How well do first-principles methods describe OsSb2 (Pnnm)?

Band gap
- calculated, HSEsol: 0.81 eV
- calculated, GW (G0W0 from PBE): 0.76 eV
- calculated, r²SCAN+D3: 0.51 eV
- calculated, M06: 1.61 eV
- calculated, LDA: 0.31 eV
- calculated, HISS, on the r²SCAN structure: 1.09 eV
- calculated, PBE0: 1.47 eV
- calculated, HSE06: 0.83 eV
- calculated, PBE: 0.34 eV
- calculated, HLE17, on the r²SCAN structure: 0.37 eV
- calculated, r²SCAN: 0.49 eV
- calculated, GW (G0W0 from LDA): 0.75 eV
- calculated, vdW-DF2: 0.27 eV
- calculated, PBEsol: 0.31 eV
- measured: 0.2 eV
- measured: 0.21 eV (powder, 298 K, diffuse reflectance)